Simulation summary

PBE0@PBE gives cubic ZnS (-2% biaxial strain in the (001) plane) a calculated Eg (direct) of 4.303 eV. Experiment gives unstrained ZnS (zincblende, F-43m) a band gap of 3.66 eV (300 K, direct).
DFT (PBEsol) predicts that AgAuMn₂As₂ (space group P-4m2, #115) has an atomic volume of 16.6 Å³ per atom.
MACE-MPA-0 (machine-learned potential) predicts that PdNiSi2 (space group P21/m) (+2% biaxial strain in the (001) plane) has an atomic volume of 13.6 Å³ per atom.
SevenNet-0 (machine-learned potential) predicts that ordered Sn₀.₁Ge₀.₉ (space group R3m, #160) has an atomic volume of 25.0 Å³ per atom.
DFT (PBEsol) gives MgMn4S6 (space group R-3) (-3.6% biaxial strain in the (0001) plane, other dimensions held) a net spin moment of 0.01 Bohr magnetons per atom.
DFT (PBE) predicts that SrGeO₃ (space group R32, #155) (at 5 GPa) has a conduction-band effective mass of 0.36 m_0.
MACE-MPA-0 (machine-learned potential) gives Cd₄SSeTe₂ (space group P3m1, #156) (-2% uniaxial strain along [0001]) a strain-induced change in total energy of 2.011 meV atom⁻¹ and a σ (uniaxial, tension positive) of -0.976 GPa.
DFT (PBEsol) predicts that CoTa₂O₆ (space group C2/m, #12) (-2.4% biaxial strain in the (001) plane, other dimensions held) has a largest single-site spin moment (m_max) of 2.578 Bohr magnetons, a strain-induced change in total energy of 15.26 meV atom⁻¹ and an average in-plane normal stress (+ tensile, − compressive) of -8.286 GPa.
DFT (PBE) gives a freestanding sheet of MoSSe a mean 2D Young's modulus of 113.3 N/m.
DFT (PBE) predicts that Rh (space group Fm-3m, #225) has a bulk modulus B of 258 GPa. As measured, it has a bulk modulus of 270.4 GPa (300 K).
PBE0@PBE predicts that MgCdZn2S4 (space group P3m1) has a calculated Eg (direct) of 3.313 eV.
DFT (PBE) predicts that CoNiAl₂ (space group Cmcm, #63) has a DOS within ~0.2 eV of EF of 0.670 states/eV per atom, a spin polarization P close to the Fermi level of -11.95 % and a largest single-site spin moment (m_max) of 0.319 Bohr magnetons.
DFT (PBE) predicts that Zn6S5Se (space group P3m1) has an atomic volume of 21.1 Å³ per atom.
PBE+D3(BJ) gives ordered Al₀.₅Ga₁.₅O₃ (space group Cm, #8) (+2% biaxial strain in the (010) plane, other dimensions held) a calculated Eg (direct) of 2.507 eV. Experimentally, Al0.5Ga1.5O3 (alloy, monoclinic beta, C2/m) has a band gap of 5.15 eV (film, XPS energy loss onset).
r2SCAN meta-GGA predicts that rock-salt HoSb (on the lattice of HoBi) has a DOS within ~0.2 eV of EF of 0.574 states/eV per atom, an average electron speed at the Fermi level of 1.117 10⁵ m/s, a spin polarization P close to the Fermi level of -72.71 % and a largest single-site spin moment (m_max) of 3.808 Bohr magnetons. Experiment gives unstrained HoSb (Fm-3m) an ordered moment of 9.3 μB (powder, for Ho, neutron diffraction).
r2SCAN meta-GGA gives a freestanding sheet of CrMoO₆ (-0.5% biaxial strain in its plane) an average nearest-neighbor distance of 1.701 angstrom, a z_max − z_min of the atomic positions of 6.097 angstrom, a min. Cr–1NN distance of 1.578 angstrom and a d_max from Cr to its first coordination shell of 1.601 angstrom.
HSE06@PBE predicts that ordered Ge₀.₅Si₀.₅O₂ (space group P321, #150) (+2% biaxial strain in the (0001) plane) has a calculated bandgap of 5.77 eV.
GW (G0W0 from PBE) gives HfTiZr₂O₈ (space group I-42m, #121) (+0.75% biaxial strain in the (001) plane) a calculated Eg (direct) of 5.422 eV.
LAK gives bcc Fe (remark: doubtful) a longitudinal wave velocity of the polycrystalline aggregate of 5.731 km s⁻¹, a transverse wave speed cT in a polycrystalline solid of 3.009 km s⁻¹ and a Debye temperature from elastic constants of 430.7 K. In the lab, it shows a longitudinal speed of sound of 5950 m/s, or 5.95 km/s (polycrystal, electrolytic), a transverse speed of sound of 3.2 km/s (isotropic average) and a Debye temperature of 470 K (α, bulk).
PBE+U gives Cu2Fe4V6O17 (space group Cm) a largest single-site spin moment (m_max) of 3.700 Bohr magnetons.
DFT (PBE) predicts that ScCu₂ (space group I4/mmm, #139) (+1.6% biaxial strain in the (001) plane) has a length of lattice vector a of 3.367 angstrom, a c of 8.256 angstrom, a calculated density of 6.104 g cm⁻³, an average nearest-neighbor distance of 2.719 angstrom, a min. Sc–1NN distance of 2.720 angstrom and a d_max from Sc to its first coordination shell of 2.766 angstrom.
DFT (PBE) gives LaSc2FeO6 (space group R32) (remark: doubtful) a calculated bandgap of 0.76 eV.
DFT (PBEsol) predicts that WAs₂ (space group C2/m, #12) has an atomic volume of 16.7 Å³ per atom.
DFT (PBE) predicts that La₂PdCoSi₄ (space group Amm2, #38) has a DOS within ~0.2 eV of EF of 0.378 states/eV per atom.